First-principles data

Task: estimate the PBE+D3 result for zinc-blende HgSe [F-43m].
Answer: volume 29.6 Å³/atom
When HgSe (F-43m) is measured, the volume is 27.98 Å³/atom (diffraction).

Q: What does r²SCAN give for a two-dimensional crystal of WMoS<sub>3</sub>Se (uniaxial ΔL/L<sub>0</sub> = -1.6% along the in-plane direction orthogonal to a shortest lattice vector) (remark: doubtful)?
A: The E<sub>vac</sub> − E<sub>CBM</sub> is 4.20 eV.

Task: estimate the GGA-PBE result for KHAs<sub>2</sub>O<sub>6</sub> [P2<sub>1</sub>/c] ((100) plane strained biaxially by +3.6%).
Answer: cell parameter a 6.082 angstrom, unit-cell parameter b 10.18 angstrom, cell parameter along the c axis 9.693 angstrom, density ρ 3.185 g/cm3, mean nearest-neighbour distance 1.706 angstrom and distance from oxygen to the closest atom in its first coordination shell 1.013 angstrom

Task: estimate the PBE+U result for Lu<sub>2</sub>FeO<sub>4</sub> [Cmce].
Answer: E<sub>form</sub> -3.15 eV per atom

Q: What does PBE+D3(BJ) give for WSeS [Cm] (+2% biaxial strain in the (001) plane)?
A: The volume is 19.3 Å³/atom.

Q: What does CHGNet 0.3.0 (machine-learned potential) give for CaTi2GeO6 [Fm-3m] (at 6 GPa) (remark: without LO-TO splitting)?
A: The maximum zone-center phonon frequency (no LO-TO splitting) is 901 cm-1.

Q: What does optB88-vdW give for CaMgCd<sub>2</sub>Cl<sub>8</sub> [P2/m] (applied [010]–[100] shear of +1.12%)?
A: The E<sub>strain</sub> is 0.162 meV/atom and the shear stress σ<sub>s</sub> is 0.185 GPa.

Task: estimate the MACE-MPA-0 (machine-learned potential) result for MgCd<sub>2</sub> [C2/m] ((001) plane strained biaxially by -1%).
Answer: E<sub>strain</sub> 0.794 meV/atom and average in-plane stress (tensile positive) -0.590 GPa